Formula	Symmetry	Case	Theory	Remark	Result	observed
SbS₂	C2/m, No. 12	-	LDA	-	volume per atom 21.5 Å^3/atom	-
Mg₂Ta₂Ti	I4/mmm, No. 139	-	PBEsol	-	frequency of the lowest Γ-point optical mode (negative values denote imaginary frequencies) 49.23 cm-1	-
ScSbSe	P4/nmm, No. 129	-	vdW-DF-cx	-	calculated electronic band gap 0.00 eV	-
CsCdP	P4/nmm	-	PET-MAD-S 1.6 (machine-learned potential)	without LO-TO splitting	top zone-centre optical mode 234 cm-1	-
ordered In₀.₂Ga₀.₈N	R3m, No. 160	-	HSE06	-	calculated electronic band gap 1.84 eV	In0.2Ga0.8N (alloy, P63mc): band gap = 2.58 eV (film, 51 nm, band-edge photoluminescence peak)
ordered Zr₀.₂₅Ti₀.₇₅S₂	R3̄m, No. 166	at 3 GPa	HISS	-	calculated electronic band gap 0.58 eV	-
AuCoS2	P63/mmc	-	BLYP+U	-	volume per atom 18.6 Å^3/atom	-
Li₄Si₂SeS₅	P1, No. 1	-	r2SCAN	-	formation energy -1.19 eV atom⁻¹	-
Mg2SeS	P4/nmm	4 + 4 superlattice	r2SCAN	-	average lattice thermal conductivity at room temperature 6.285 W/m-K; lattice thermal conductivity perpendicular to the c axis at room temperature 6.765 W/m-K; c-axis component of the lattice thermal conductivity tensor at room temperature 5.324 W/m-K; orientation-averaged phonon thermal conductivity at room temperature for isotopically pure material 6.427 W/m-K	-
ordered Cs₀.₅Rb₁.₅Te	P4̄m2, No. 115	-	vdW-DF	-	electron effective mass m* 0.31 m0	-
In₂Al₃As₂Sb₃	R3m, No. 160	-1.5% biaxial strain in the (0001) plane	r2SCANh	-	calculated minimum vertical band gap 1.140 eV	-
AgYScAl	F4̄3m, No. 216	-	r2SCAN	-	formation energy -0.38 eV atom⁻¹	-
LaAlBr₆	Fm3̄m, No. 225	-	AM05	-	formation energy -1.47 eV atom⁻¹	-
BNbO₄	F4̄3m, No. 216	-	PBEsol	doubtful	electron effective mass m* 2.59 m0	-
PtPdAgAl	P4mm, No. 99	-	PBEsol	-	resistivity ρ at 300 K 3.9 μΩ-cm	-
Ga₂Al₂As₃P	R3m, No. 160	-	PBEsol	without LO-TO splitting	top zone-centre optical mode 430 cm-1	-